{"formula": "URu2Si2", "sg": "I4/mmm", "case": "(100) surface, 4.1 Å film", "xc": "GGA-PBEsol", "remark": "not the ground state", "mean nearest-neighbor separation [Å]": 2.488, "separation of the film's two opposite outermost atomic planes [Å]": 2.632, "shortest interatomic distance [Å]": 2.375}
{"formula": "Ag1 Al3 Ni2", "sg": "P3m1", "case": "(11-20) surface, d_slab = 4.2 Å", "xc": "HSE", "remark": "doubtful: it includes the strain energy of another functional's geometry", "surface formation energy [J m-2]": 1.44}
{"formula": "P1 Te2 Y3", "case": "(10-10) thin film, thickness ≈ 11 Å, indices referred to the ordered cell, S substituted for the outermost Te", "xc": "HSE", "calculated VBM–CBM gap [eV]": 0.00}
{"formula": "AuAg2S2", "sg": "I4/mmm", "xc": "r²SCAN+D3(BJ)", "lattice parameter a [Å]": 3.615, "lattice constant c [Å]": 15.40}
{"formula": "tetragonal rutile tin dioxide", "case": "Be on the Sn site, substitution level 1/16", "xc": "HSE", "calculated energy of the lowest unoccupied state relative to the highest occupied state [eV]": 1.931}
{"formula": "Li1 Tl1", "sg": "Pm-3m", "case": "(110) surface, d_slab = 21.7 Å", "xc": "mBEEF", "remark": "doubtful", "density of states N(E) averaged over approximately EF ± 0.2 eV [states/eV per atom]": 0.307}
{"formula": "SrHfO3 (strontium hafnate)", "sg": "R-3c", "case": "Nb on the Hf site, substitution level 1/6", "xc": "r²SCAN", "remark": "doubtful", "substitutional energy [eV]": 3.20}
{"formula": "wurtzite zinc telluride", "case": "Ni on the Zn site, substitution level 1/18", "measured": "ZnTe (P63mc): band gap = 2.3 eV (nanostructure, micro-photoluminescence of single nanowires at room temperature)", "xc": "DSH", "remark": "doubtful", "calculated maximum bandgap in the neighbourhood of the Fermi energy [eV]": 2.468, "calculated energy of the lowest unoccupied state relative to the highest occupied state [eV]": 2.468}
{"formula": "Al1 Cu6 Zn5", "sg": "Cmmm", "case": "(010) surface, d_slab = 18.9 Å", "xc": "SOGGA", "work function φ [eV]": 4.80}
{"formula": "Ge3SiC", "sg": "Cm", "case": "Al substituting for Si (next to 1 C), 16.7% Al", "xc": "optB88-vdW", "density of states N(E) averaged over approximately EF ± 0.4 eV [states/eV per atom]": 0.083}
{"formula": "Hf1 Ir1 Mn1 Rh1", "sg": "F-43m", "case": "(110) surface, d_slab = 4.4 Å", "xc": "HSE", "remark": "doubtful: it includes the strain energy of another functional's geometry", "surface formation energy [J m-2]": 2.08}
{"formula": "Co1 Nb1 O6 Sr2", "sg": "Fm-3m", "case": "La on the Sr site, substitution level 1/8", "xc": "WC", "maximum atom-resolved spin moment [Bohr magnetons]": 2.545}
{"formula": "Co1 Fe1 Ga1 Hf1", "sg": "F-43m", "case": "Ir on the Co site, substitution level 1/8", "xc": "PBEsol+SOC", "density of states N(E) averaged over approximately EF ± 0.4 eV [states/eV per atom]": 0.493}
{"formula": "CoSn2 (cobalt distannide)", "sg": "I4/mcm", "case": "Fe on the Co site, substitution level 1/8", "xc": "GGA-PBEsol", "density of states N(E) averaged over approximately EF ± 0.4 eV [states/eV per atom]": 0.619}
{"formula": "In4GaN5", "sg": "I-4", "case": "Si substituting for N (next to 4 In), 1 in 15", "xc": "DFT-LDA", "total spin magnetic moment of the cell [Bohr magnetons]": 0.998, "maximum atom-resolved spin moment [Bohr magnetons]": 0.372}
{"formula": "Ir6NiRu", "sg": "Cmmm", "xc": "r²SCAN", "cell volume per atom [Å^3/atom]": 13.8}
{"formula": "MgMn2O8", "sg": "P-3m1", "case": "sheet, 1 layer", "xc": "rVV10", "CBM depth below vacuum [eV]": 6.69}
{"formula": "ScAsTe", "sg": "Pnma", "case": "(010) surface, 7.8 Å film", "xc": "HISS", "VBM depth below vacuum [eV]": 5.17}
{"formula": "hexagonal YGaO3", "sg": "P6_3cm", "case": "Re on the Ga site, substitution level 1/6", "xc": "GGA-PBEsol", "substitutional energy [eV]": 4.49}
{"formula": "Ni1 Ti2 W1", "sg": "Fm-3m", "case": "neutral Ni antisite on the W site, 32-atom supercell, referenced to the pure elements", "xc": "r²SCAN+rVV10", "formation energy E_f [eV]": -0.82}
{"formula": "Ge3 Se5 Sn3 Te1", "sg": "P1", "case": "neutral Sn antisite on the Ge site (next to 6 Se), 36-atom supercell, referenced to the pure elements", "xc": "r²SCAN+rVV10", "remark": "doubtful: it includes the strain energy of another functional's geometry", "formation energy E_f [eV]": -0.56}
{"formula": "C3 Nb1 W2", "sg": "P-6m2", "xc": "GGA-PBEsol", "density of states N(E) averaged over approximately EF ± 0.4 eV [states/eV per atom]": 0.380}
{"formula": "Ba1 Cu2 Ga1 S4", "sg": "I-42m", "case": "(100) surface, d_slab = 9.5 Å", "xc": "r²SCAN", "remark": "doubtful: the cell's symmetry or starting geometry may have kept it from a lower structure", "work function φ [eV]": 5.42}
{"formula": "Ni1 Pt2", "sg": "I4_1/amd", "xc": "GGA-PBEsol", "ΔHf [eV per atom]": -0.05}